orthorhombic MgNi2O3 [No. 65] was studied in optB88-vdW, where its electronic DOS in a window of about ±0.2 eV centered on the Fermi energy equals 0.785 states/eV per atom, its spin polarization near the Fermi level equals -34.11 % and its max. atomic spin moment m_s equals 0.271 μ_B.
Bi3As5Te6 [Pm] (+2% biaxial strain in the (001) plane, other dimensions held) was studied in r2SCAN meta-GGA, where its nearest-neighbor distance averaged over all atoms equals 2.783 Å, its d_min(Bi–first shell) equals 2.810 Å and its longest Bi bond length in the first coordination shell equals 3.278 Å.
rhombohedral Sr2BiI [No. 166] was studied in r2SCAN meta-GGA, where its volume equals 41 Å3/atom.
Within r2SCAN meta-GGA, orthorhombic TaMn2B4 [No. 71] (remark: doubtful: it includes the strain energy of another functional's geometry) is found to have a formation energy of -0.6 eV per atom.
Within PET-OMat-S (machine-learned potential), tetragonal UFeAs2 [No. 129] is found to have a volume of 17 Å3/atom.
rhombohedral ordered Cd0.5Zn0.5S0.75Se0.25 [No. 160] was studied in PET-MAD-S 1.6+D3(BJ) (machine-learned potential), where its Hill shear modulus equals 21.08 GPa, its modulus of elasticity (Hill average) equals 57.02 GPa, its single-crystal elastic constant C11 equals 96.14 GPa, its single-crystal elastic constant C12 equals 47.68 GPa, its single-crystal elastic constant C13 equals 44.12 GPa and its single-crystal elastic constant C33 equals 116.5 GPa.
trigonal Cd4HgZnTe6 [No. 156] (+1% [0001] uniaxial strain) was studied in PET-OMat-S (machine-learned potential), where its E(ε) − E(0) equals 0.632 meV per atom and its σ (uniaxial, tension positive) equals 0.565 GPa.
monoclinic ordered Hf0.5Zr0.5Se1.75Te0.25 [No. 6] (-1.5% [100] uniaxial strain) was studied in rev-vdW-DF2, where its E(ε) − E(0) equals 1.784 meV per atom and its σ (uniaxial, tension positive) equals -1.457 GPa.
V2CoMg [F-43m] was studied in PBEsol+SOC, where its net spin moment equals 0.7 μ_B/atom.
Within r2SCAN meta-GGA, orthorhombic LaTaO4 [No. 61] ((001)-plane biaxial strain: -2.4%) is found to have a volume of 14 Å3/atom. Experiment gives unstrained LaTaO4 (Pbca) a volume of 13.66 Å³/atom (diffraction).
tetragonal Ca2MoSeO8 [No. 82] (shear strain of +1.8% between the [110] and [001] directions) was studied in HSE06 hybrid DFT, where its theoretical direct gap E_g,dir equals 5.555 eV, its E(ε) − E(0) equals 0.246 meV per atom and its stress in shear equals 0.631 GPa.
Li2Al [Immm] was studied in DFT (PBEsol), where its electronic DOS in a window of about ±0.4 eV centered on the Fermi energy equals 0.278 states/eV per atom.